Simulation summary

formula; symmetry; case; method; result; experiment
rhombohedral LaYAlGaO₆; R3; -; PBE; "unit-cell edge length a 5.457 Å; lattice constant c 13.22 Å; ρ 6.143 g/cm^3; mean distance to the closest neighbouring atom 2.011 Å; minimum distance from La to its nearest neighbors 2.385 Å; d_max from La to its first coordination shell 2.385 Å"; -
tetragonal CdZnS₂; P4̄m2; (001) biaxial strain, ε = +1.5%; PBEsol; "unit-cell edge length a 3.993 Å; lattice constant c 5.543 Å; ρ 4.546 g/cm^3; mean distance to the closest neighbouring atom 2.392 Å; minimum distance from Cd to its nearest neighbors 2.516 Å; d_max from Cd to its first coordination shell 2.516 Å"; -
Fe9PtNi2; P4/mmm; at 10 GPa; PBEsol; "unit-cell edge length a 3.490 Å; lattice constant c 10.32 Å; ρ 10.77 g/cm^3; mean distance to the closest neighbouring atom 2.415 Å; minimum distance from Fe to its nearest neighbors 2.401 Å; d_max from Fe to its first coordination shell 3.485 Å"; -
ilmenite magnesium titanium trioxide; -; -; PBEsol; "unit-cell edge length a 5.052 Å; lattice constant c 13.87 Å; ρ 3.906 g/cm^3; mean distance to the closest neighbouring atom 1.900 Å; minimum distance from Ti to its nearest neighbors 1.863 Å; d_max from Ti to its first coordination shell 2.095 Å"; a = 5.054, c = 13.898 Å (ilmenite, ceramic, hexagonal setting, X-ray diffraction), density = 3.91 g/cm³ (hexagonal)
Ag3Cd; P63/mmc; +2% uniaxial strain along [11-20]; PBEsol; "unit-cell edge length a 5.786 Å; lattice constant c 4.734 Å; ρ 10.40 g/cm^3; mean distance to the closest neighbouring atom 2.877 Å; minimum distance from Cd to its nearest neighbors 2.892 Å; d_max from Cd to its first coordination shell 2.959 Å"; -
trigonal WMo₃N₄; P3m1; (0001) biaxial strain, ε = -0.8%; LDA; "unit-cell edge length a 2.796 Å; lattice constant c 22.65 Å; ρ 11.43 g/cm^3; mean distance to the closest neighbouring atom 2.128 Å; minimum distance from W to its nearest neighbors 2.103 Å; d_max from W to its first coordination shell 2.177 Å"; -
Al8C3Si3; Cm; +2% biaxial strain in the (001) plane; PBEsol; "unit-cell edge length a 19.55 Å; b-axis length 3.548 Å; lattice constant c 6.134 Å; ρ 2.642 g/cm^3; mean distance to the closest neighbouring atom 2.138 Å; minimum distance from Si to its nearest neighbors 2.452 Å"; -
monoclinic YSc₂In₂N₅; Cm; (001) biaxial strain, ε = -1%; PBE; "unit-cell edge length a 10.83 Å; b-axis length 3.280 Å; lattice constant c 8.081 Å; ρ 6.283 g/cm^3; mean distance to the closest neighbouring atom 2.284 Å; minimum distance from N to its nearest neighbors 2.254 Å"; -
trigonal GeVCSn; P3m1; -; PBEsol; "unit-cell edge length a 3.415 Å; lattice constant c 7.019 Å; ρ 5.957 g/cm^3; mean distance to the closest neighbouring atom 2.126 Å"; -
OsIrS4; P2/m; at 1 GPa; rVV10; "unit-cell edge length a 4.970 Å; b-axis length 3.520 Å; lattice constant c 6.186 Å; ρ 7.837 g/cm^3; mean distance to the closest neighbouring atom 2.396 Å; minimum distance from Os to its nearest neighbors 2.390 Å"; -
tetragonal niobia (Nb₂O₅); I4/mmm; -; r2SCAN; "unit-cell edge length a 5.240 Å; lattice constant c 9.604 Å; ρ 3.348 g/cm^3; mean distance to the closest neighbouring atom 1.908 Å; minimum Nb–neighbor distance d_min 1.888 Å"; Nb2O5 (phase not stated): density = 4.47 g/cm³ (theoretical (fully dense))
rhombohedral InBAsSb; R3m; P = 1 GPa; PBEsol; "unit-cell edge length a 3.301 Å; lattice constant c 25.99 Å; ρ 6.544 g/cm^3; mean distance to the closest neighbouring atom 2.284 Å"; -